We ran GGA-PBEsol on Na3SbAs2I2 (Fmm2) (remark: doubtful) and found that its lattice parameter b is 12.87 Å. When α-NaOH is calculated with GGA-PBE (remark: doubtful), the lattice parameter b is 11.56 Å. When it is measured, b = 11.378 Å (294 K, X-ray diffraction, on the paper's own axes). When HFeO₂ (Cmcm) is calculated with GGA-PBEsol (remark: not the ground state; doubtful: the cell's symmetry or starting geometry may have kept it from a lower structure), the lattice parameter b is 11.41 Å, the crystal density is 4.517 g cm⁻³ and the average nearest-neighbor distance ⟨d_NN⟩ is 1.563 Å. Measurements on it find a = 3.06, b = 12.51, c = 3.87 Å (diffraction, on the paper's own axes) and a density of 4.09 g/cm³ (γ, lepidocrocite). When InCuO (Cmme) is calculated with GGA-PBEsol (remark: doubtful), the lattice parameter b is 8.508 Å and the unit-cell edge length c is 4.038 Å.